Calculated properties

| Compound | Symmetry | System | Method | Remark | Result | measured |
|---|---|---|---|---|---|---|
| NiPt12Re3 | P4/mmm | - | hybrid DFT (HSE06) | - | magnetization M 0.6 μB per atom | - |
| Ba2O9SrTiZr2 | P-3m1 | lattice parameters set to Ba2SrZr2PbO9 values | hybrid DFT (HSE06) | - | computed bandgap energy 3.9 eV | - |
| LiRhSbY | F-43m | - | SevenNet-0 (machine-learned potential) | - | Voigt–Reuss–Hill shear modulus 22.00 GPa; Hill-averaged Young's modulus 61.88 GPa; second-order elastic constant C11 121.5 GPa; second-order elastic constant C12 105.0 GPa; second-order elastic constant C44 41.33 GPa; isotropic Poisson ratio (VRH) 0.407 | - |
| Ge5Ni4V2 | Ibam | uniaxial strain ∥ [100]: -1% | DFT-PBEsol | - | density of states within about 0.4 eV of the Fermi energy 0.696 states/eV per atom; energy difference ΔE with respect to the unstrained lattice 0.895 meV per atom; uniaxial stress (tension positive) -2.131 GPa | - |
| W2Nb3Ni | Pmmm | - | DFT (r2SCAN) | - | volumetric mass density 11.95 g/cc; average nearest-neighbor distance 2.628 angstrom; lattice constant a 2.637 angstrom; unit-cell parameter b 4.079 angstrom; lattice constant c 9.110 angstrom; Nb-site bond length averaged over the 12 nearest neighbours 2.922 angstrom | - |
| Se2Ta | Fmm2 | +2% (010) biaxial strain, out-of-plane dimension fixed | rVV10 | - | density of states within about 0.2 eV of the Fermi energy 0.899 states/eV per atom; average Fermi velocity 2.383 10⁵ m/s; energy difference ΔE with respect to the unstrained lattice 10.90 meV per atom; ⟨σ∥⟩ (tension positive) 3.607 GPa | - |
| Pd6AlSb | Amm2 | - | DFT-PBEsol | doubtful: it relaxed to a cell whose proportions differ from the given one's by over 8% | volume per atom 15 Å^3/atom | - |
| HgS | P42/mnm | - | DFT (r2SCAN) | - | volume per atom 27 Å^3/atom | HgS (F-43m): volume 25.05 Å³/atom (diffraction) |